Simulation summary

HSE06@PBE predicts that InGa2AlO6 (space group R3) has a calculated direct gap Eg,dir of 4.523 eV.
DFT (PBEsol) predicts that stishovite (SiO2) (space group P42/mnm) (+1.5% uniaxial strain along [100]) has a V/N of 7.9 Å^3/atom. As measured, unstrained SiO2 (P42/mnm) has a volume of 7.79 Å³/atom (diffraction).
DFT (PBEsol) predicts that VRuSi (space group F-43m) (on the lattice of VNiSi) has a density of states N(E) averaged over approximately EF ± 0.2 eV of 1.280 states/eV per atom, a Fermi-surface average of vF of 2.689 10⁵ m/s, a directionally averaged bare plasma frequency of 4.870 eV and a direction-averaged resistivity scaling figure of merit (ρ0λ) of 6.721 10⁻¹⁶ Ω m².
DFT (PBEsol) predicts that Nd2CoO4 (space group Fmmm) (remark: not the ground state) has a lattice parameter a of 5.214 Å, a unit-cell edge length b of 5.274 Å, a c-axis length of 12.28 Å, a volumetric mass density of 8.092 g/cm³ and a mean nearest-neighbour distance of 2.066 Å.
LAK predicts that In3AlAs4 (space group Cc) (remark: doubtful: it includes the strain energy of another functional's geometry) has a formation enthalpy of -0.46 eV per atom.
AM05 predicts that a sheet of InSe (-0.5% biaxial strain in its plane) has an IP of 5.90 eV.
PET-OMAD-S+D3(BJ) (machine-learned potential) gives nevskite (BiSe) (space group P-3m1) (+1.5% biaxial strain in the (0001) plane) a V/N of 27.6 Å^3/atom. In the lab, unstrained BiSe (Fm-3m) shows a volume of 26.87 Å³/atom (diffraction).
r2SCAN0 predicts that Al2InGaO6 (space group P-6m2) has a calculated direct gap Eg,dir of 4.860 eV.